Calculated properties

* Sr₄AuZn₃ (P4/mmm): r2SCAN volume per atom 28.8 A^3/atom
* Zn₂SnSiN₄ (Pc): r2SCAN volume per atom 11.8 A^3/atom
* Sr₂Bi₂S₅ (P3̄m1): HSE06+D3 volume per atom 25.4 A^3/atom
* Ti3P-type Nb₃Si (P4₂/n): r²SCAN+rVV10 volume per atom 16.9 A^3/atom [experiment: volume = 16.95 Å³/atom (diffraction)]